{"formula": "TiMoAl6", "sg": "P4/mmm", "case": "-3.6% biaxial strain in the (001) plane, other dimensions held", "xc": "PBEsol", "density of states within about 0.2 eV of the Fermi level [states/eV per atom]": 0.284, "energy relative to the unstrained cell [meV/atom]": 46.08, "mean in-plane stress, positive in tension [GPa]": -14.57}
{"formula": "orthorhombic Sc3Ti2N3O4", "sg": "Immm", "xc": "SevenNet-l3i5 (machine-learned potential)", "formation energy [eV/atom]": -2.22}
{"formula": "TiPtSiGe", "sg": "Pmn21", "case": "+2% uniaxial strain along [100]", "xc": "PET-OMat-S (machine-learned potential)", "volume [Å³/atom]": 16.3}
{"formula": "PtO2", "case": "sheet", "xc": "PBEsol", "mean electron effective mass [m_e]": 1.53}
{"formula": "hexagonal tungsten dioxide", "sg": "P63/mmc", "xc": "PBE+D3(BJ)", "elastic constant C13 [GPa]": 10.13, "elastic constant C33 [GPa]": 58.50, "elastic constant C44 [GPa]": 10.48, "Poisson's ratio (Hill average)": 0.264}
{"formula": "orthorhombic Ba2ScNbO6", "sg": "Pmm2", "case": "-1.2% biaxial strain in the (010) plane", "xc": "PBE", "remark": "doubtful", "mean electron effective mass [m_e]": 0.82}
{"formula": "tetragonal Tl2FBr", "sg": "P4/mmm", "xc": "SevenNet-0 (machine-learned potential)", "remark": "without LO-TO splitting", "highest zone-center phonon frequency [cm-1]": 89}
{"formula": "hexagonal Ir11Ni", "sg": "P-6m2", "case": "+2.4% uniaxial strain along [1-100]", "xc": "PBE", "remark": "doubtful", "energy relative to the unstrained cell [meV/atom]": 11.83}
{"formula": "hexagonal In2SeS", "sg": "P-6m2", "xc": "PBEsol+D3(BJ)", "calculated band gap [eV]": 0.40}
{"formula": "orthorhombic Hf2TaC3", "sg": "Immm", "xc": "PBEsol", "calculated band gap [eV]": 0.00}
{"formula": "orthorhombic Al3P2As", "sg": "Imm2", "xc": "PBE", "volume [Å³/atom]": 21.7}
{"formula": "β-zinc metaphosphate", "case": "+2% biaxial strain in the (001) plane", "xc": "PBEsol", "volume [Å³/atom]": 13.8, "experimental value": "unstrained ZnP2O6 (Cc): volume = 13.17 Å³/atom (293 K, diffraction)"}